Computed values

| Crystal | Space group | System | observed | Theory | Calculated minimum vertical band gap [eV] |
|---|---|---|---|---|---|
| GaInO3 | R-3 | +2.4% biaxial strain parallel to (0001), zero out-of-plane strain | unstrained GaInO3 (β-Ga2O3 type, C2/m): band gap = 3.3 eV (approximate) | PBE | 1.531 |
| germanium(II) fluoride | P2_12_12_1 | - | - | rev-vdW-DF2 | 4.397 |
| low cristobalite (silicon(IV) oxide) | - | under an applied pressure of 12 GPa | SiO2 (P42/mnm) at ambient pressure: optical gap = 8.75 eV (single crystal, 290 K, optical absorption threshold) | r2SCAN+D4 | 6.889 |
| BiAlO3 | R-3 | lattice parameters set to TiBiO3 values | - | PBE+D3(BJ) | 1.866 |
| AlGa7N8 | P3m1 | (0001) plane strained biaxially by -2% | - | HSE06@PBE | 3.482 |
| Na3ClI2 | P-3m1 | - | - | HSE06@PBE | 4.184 |
| Pb5STe4 | I4/mmm | (001) plane strained biaxially by -1% | - | AM05 | 0.375 |
| HAlO2 | Pmmn | - | - | PBE+D3(BJ) | 5.063 |